Formula; Space group; Theory; Calculated band gap [eV]; experiment
cubic MnS2; No. 227; HSE06 hybrid DFT; 0.18; MnS2 (Pa-3): band gap = 2.0 eV (approximate value quoted from Zhou et al.)
Na2Ir(OH)6; P-1; HSE06 hybrid DFT; 1.99; -
monoclinic TlIn5S6; No. 11; HSE06 hybrid DFT; 1.65; -
trigonal TlSrMnCl6; No. 147; HSE06 hybrid DFT; 1.64; -